formula; space group; theory; atomic volume [A^3/atom]; lab value
tetragonal CoRuSi2; P4/mmm; GGA-PBE; 12; -
Sn3PbO4; I4mm; PBE+D3(BJ); 18; -
triclinic HgCdAg2As2S6; P1; PET-OMat-S (machine-learned potential); 24; -
alpha-SnO; -; DFT-LDA; 17; volume = 17.46 Å³/atom (diffraction)
tetragonal Zn4TeSe2S; P-42m; Stillinger-Weber (force field); 24; -
tetragonal Sn3CSi12; I-4m2; GFN1-xTB (tight binding); 22; -
trigonal GaIn2Sc3N6; P3m1; DFT-LDA; 14; -
orthorhombic Zn2Mg2STe3; Pmm2; DFT-LDA; 28; -
demicheleite-(Cl) (BiSCl); Pnma; PBE+D3(BJ); 25; volume = 25.79 Å³/atom (diffraction)
AlIn5N6; P31m; GGA-PBEsol; 15; -
Y2O3; R-3c; PET-OMAD-S+D3(BJ) (machine-learned potential); 14; Y2O3 (Ia-3): volume = 14.81 Å³/atom (diffraction)
tetragonal Al2AgCuSe4; I-4; PBE+D3(BJ); 23; -
monoclinic Al3Ga2InP6; Cm; GFN1-xTB (tight binding); 22; -
hexagonal Pd2Ge; P-62m; GGA-PBEsol; 15; -
CoNiSi4; R-3m; PET-OMat-S (machine-learned potential); 13; -
tetragonal TiZrBa2O6; P4/mmm; GGA-PBE; 14; -
Lu2TaNbO8; I-4m2; GGA-PBEsol; 14; -
orthorhombic Pt3PdS4; Fmmm; GGA-PBEsol; 18; -
tetragonal ZrHfC2; P4/mmm; DFT-LDA; 12; -
CrB-type ScSi; Cmcm; PET-MAD-S 1.6 (machine-learned potential); 18; -
monoclinic Ga3InAs2Sb2; Pm; GGA-PBEsol; 27; -
trigonal InGaAsSb; P3m1; PET-OMat-S+D3(BJ) (machine-learned potential); 29; -
rock-salt YBi; Fm-3m; vdW-DF-cx; 31; -
orthorhombic CuCoSi2; Pmn21; GGA-PBE; 13; -
Ni8TiGeSi6; R3; SevenNet-0 (machine-learned potential); 12; -
trigonal Cu6Br5Cl; P31m; GFN1-xTB (tight binding); 24; -
Na2TaNbO6; C2; MACE-MPA-0+D3(BJ) (machine-learned potential); 14; -
orthorhombic In3AlP3As; Amm2; GGA-PBEsol; 25; -
monoclinic Ag3CsS2; C2/m; GGA-PBEsol; 23; volume = 24.09 Å³/atom (diffraction)
CaO; -; GGA-PBE; 14; volume = 13.92 Å³/atom (298 K, diffraction)
Ag3In2BiO6; C2/m; revPBE+D3(BJ); 16; -
tetragonal CuSr2O2I2; I4/mmm; PBE+D3(BJ); 23; -